Simulation summary

When TiAu2 (space group I4/mmm) is calculated with revPBE, the magnetic moment is 0.11 μB/atom.
When cubic perovskite PbHfO3 (at 3 GPa) is calculated with WC, the hole mass (harmonic mean over directions) is 0.450 m_e.
When ReSSe (space group #187) is calculated with SCAN, the density of states within about 0.2 eV of the Fermi level is 0.772 states/eV per atom.
When KRbAl2Ge2O8 (space group #143) ((0001) in-plane biaxial strain of +3%, no out-of-plane cell relaxation) is calculated with SevenNet-0 (machine-learned potential), the energy relative to the unstrained cell is 10.39 meV/atom and the mean in-plane stress, positive in tension is 3.232 GPa.
We ran PBE+D3(BJ) on SiO2 (space group I41/amd) and found that its calculated smallest direct gap is 6.594 eV. Measurements on SiO2 (P42/mnm) find an optical gap of 8.75 eV (single crystal, 290 K, optical absorption threshold).
When MnZn3 (space group #194) (-1% uniaxial strain parallel to [1-100]) is calculated with CHGNet 0.3.0 (machine-learned potential), the energy relative to the unstrained cell is 0.129 meV/atom and the uniaxial stress, positive in tension is -0.320 GPa.
We ran PBEsol on Al5B2P7 (space group Imm2) (+1.5% biaxial strain in the (001) plane) and found that its hole mass (harmonic mean over directions) is 0.315 m_e, its energy relative to the unstrained cell is 3.932 meV/atom and its mean in-plane stress, positive in tension is 2.373 GPa.
When Zr6CN3 (space group #146) is calculated with PBE, the lowest optical phonon at the zone centre (negative if imaginary) is 140.1 cm⁻¹.
We ran PBE on monoclinic HfO2 (space group #14) (+2% uniaxial strain parallel to [010]) and found that its calculated band gap is 4.11 eV. In the lab, unstrained HfO2 (monoclinic, P21/c) shows a band gap of 5.8 eV.
We ran PBEsol on SrLaGaO4 (space group #107) (+2% uniaxial strain parallel to [110]) and found that its volume is 13.3 Å³/atom.
We ran MACE-MPA-0 (machine-learned potential) on SnPbS2 (space group #166) and found that its energy relative to the P4/mmm order is -0.843 meV/atom.
When ordered Mg0.25Zn0.75O (space group #215) is calculated with PET-MAD-S 1.6+D3(BJ) (machine-learned potential), the volume is 11.7 Å³/atom.
We ran LDA on Al3PSb2 (space group #44) (lattice fixed to that of Ga3PSb2) and found that its bulk modulus is 70 GPa.
We ran revPBE on Al3P2As (space group #44) (-0.75% uniaxial strain parallel to [001]) and found that its calculated smallest direct gap is 1.616 eV.
When CdP2 (space group P21/c) is calculated with PBE+D3, the electron effective mass is 0.23 m_e.
We ran PBE0@PBE on In2GaAlO6 (space group #8) and found that its calculated smallest direct gap is 3.908 eV.
We ran SCAN on K2PdF4 (space group #139) and found that its density of states within about 0.2 eV of the Fermi level is 0.239 states/eV per atom.
We ran PBE+U on InCr3O6 (space group #146) and found that its lattice constant a is 5.215 Å and its lattice constant c is 13.97 Å.
We ran MACE-MPA-0 (machine-learned potential) on In2CO (space group R-3m) and found that its lowest optical phonon at the zone centre (negative if imaginary) is -146.4 cm⁻¹.
We ran PBE on Zn2Ga3AlO8 (space group #166) (under biaxial strain of -0.75% in the (0001) plane) and found that its hole mass (harmonic mean over directions) is 1.988 m_e.
We ran HSE06 on an ultrathin sheet of BaPbSn2F8 (in-plane strain: +1.5%, biaxial) and found that its calculated band gap is 5.41 eV.
We ran PBEsol on L21 CrCo2Al (under biaxial strain of +1.6% in the (001) plane) and found that its volume is 11.3 Å³/atom.
When Sr2SnZrO6 (space group I4/m) is calculated with MACE-MPA-0 (machine-learned potential), the lowest optical phonon at the zone centre (negative if imaginary) is -80.47 cm⁻¹.
We ran r2SCAN on YFe3 (space group #166) (-0.75% uniaxial strain parallel to [0001]) and found that its density of states within about 0.4 eV of the Fermi level is 0.849 states/eV per atom, its spin polarisation near the Fermi level is -64.19 %, its largest spin moment on one atom is 2.699 μB, its energy relative to the unstrained cell is 0.516 meV/atom and its uniaxial stress, positive in tension is -1.346 GPa. Experiment gives unstrained YFe3 (R-3m) an ordered moment of 1.77 μB (polycrystal, for Fe, 2 K, mean over Fe sites).